First-principles data

LDA gives a neutral vacant tellurium site (next to 3 Ge and 3 Y) in trigonal Ge2Te5Y2 in No. 164 (36-atom supercell, referenced to the pure elements) (remark: doubtful: it includes the strain energy of another functional's geometry) an E_f of 2.9 eV.
MACE-MPA-0 (machine-learned potential) predicts that a neutral vacant zinc site in hexagonal Ag3Zn in No. 194 (24-atom host supercell, Zn-rich regime) has an E_f of 0.9 eV.
PBEsol gives the (1 1 0) orthorhombic ordered NiGe0.5Si0.5 surface in No. 25 (4.5 Å thick layer) a DOS within ~0.2 eV of EF of 0.389 states/eV per atom.
r²SCAN predicts that the (100) surface of marcasite-type FeSe2 in Pnnm (21.2 Å film) has a work function φ of 4.7 eV.
PBE+D3(BJ) predicts that a free-standing 2D crystal of orthorhombic ordered W0.5Mo0.5Te2 in No. 31 (2-layer stack) has a cleavage energy of 0.6 J/m².
r²SCAN gives a neutral copper self-interstitial in trigonal Al3Cu2 in No. 164 (45-atom simulation cell) a maximum host-atom displacement Δr_max of 0.076 Å.
r²SCAN gives TiNbVN3 in C2 a cell parameter a of 5.208 Å, a b lattice parameter of 9.104 Å, a length of lattice vector c of 2.998 Å, a density of 6.676 g cm⁻³, an average nearest-neighbor distance of 2.089 Å and an average nearest-neighbor distance around Nb (CN = 6) of 2.171 Å.
r²SCAN predicts that a neutral Hg vacancy in CsCl-type LiHg in Pm-3m (32-atom cell) has an average outward displacement of the defect's nearest neighbors of -0.032 Å and a maximum host-atom displacement Δr_max of 0.066 Å.
PBEsol predicts that the (0 0 1) cubic ordered Sc0.5Ga0.5N surface in No. 227 (8.7 Å thick layer) has an average nearest-neighbor distance of 2.129 Å, a slab thickness between the outermost nuclei of 6.601 Å and a minimum nearest-neighbour distance of 2.069 Å.
PBE predicts that the (1 0 0) tetragonal LiRbS surface in No. 129 (6.5 Å thick layer) has an ionization energy of 3.6 eV.
LAK gives the (001) surface of TiO2(B) in C2/m (19.0 Å film) an ionization energy of 7.3 eV. In the lab, TiO2 (P42/mnm) shows an ionisation energy of 7.57 eV (single crystal, (001) face, UPS work function plus XPS valence-band edge).
LDA predicts that the (110) surface of zinc-blende InSb in F-43m (7.0 Å film) has an ionization energy of 4.8 eV. Experiment gives it an ionisation energy of 4.77 eV (single crystal, (110) face, photoelectric threshold).
PBEsol gives a neutral vacant niobium site in trigonal Mo2Nb in No. 164 (27-atom host supercell, Mo-rich regime) an E_f of 3.4 eV.
PBE gives a neutral Cs interstitial in CsInMoWO8 in P3m1 (36-atom cell) a maximum host-atom displacement Δr_max of 0.773 Å.
PBE predicts that monoclinic In2Ni3Sb2 in No. 12 has a cell parameter a of 12.24 Å, a b lattice parameter of 4.114 Å, a length of lattice vector c of 5.418 Å, a density of 8.347 g cm⁻³, an average nearest-neighbor distance of 2.630 Å and a lattice angle β of the conventional cell of 108.7 °.
PBE predicts that neutral cadmium on the tellurium site in trigonal Cd4Mg2S5Te in No. 156 (48-atom supercell, referenced to the pure elements) has an E_f of 2.9 eV.
PBE+D3(BJ) gives substitutional tin on the bismuth site in orthorhombic BiI2S2Sb in No. 26 (1 of 4 replaced) a cell parameter a of 4.075 Å, a b lattice parameter of 10.18 Å, a length of lattice vector c of 8.451 Å, a mean distance between the dopant and its 3 nearest neighbours of 2.631 Å and a relative change in volume per atom of -0.385 %.
PET-OMat-S+D3(BJ) (machine-learned potential) gives monoclinic GaIn5SSe5 in No. 8 an average volume per atom of 28 Å3/atom.
PET-OMat-S (machine-learned potential) predicts that monoclinic Al2GaN6ScY2 in No. 5 has a maximum zone-centre vibrational frequency of the computational cell of 664.4 cm-1.
rev-vdW-DF2 gives a sheet of MoReS4 in C2/m (1 layer) a DOS within ~0.2 eV of EF of 0.502 states/eV per atom.
PBE predicts that the (1 1 0) tetragonal CCr2NNb2 surface in No. 99 (4.3 Å thick layer) (remark: doubtful: it includes the strain energy of another functional's geometry) has a γ_surf of 1.9 J/m².
r²SCAN predicts that the (1 1 0) L21 AlMn2V surface (8.1 Å thick layer) (remark: doubtful) has a DOS within ~0.2 eV of EF of 0.545 states/eV per atom, a spin polarisation near the Fermi level of 1.74 % and a maximum atom-resolved spin moment of 3.236 μ_B.
PBEsol predicts that the (11-20) R8 germanium surface in No. 148 (H-terminated 17.5 Å slab) has a calculated bandgap energy of 0.0 eV.
SevenNet-0 (machine-learned potential) gives TiIn3 in Imm2 a heat of formation of -0.1 eV per atom.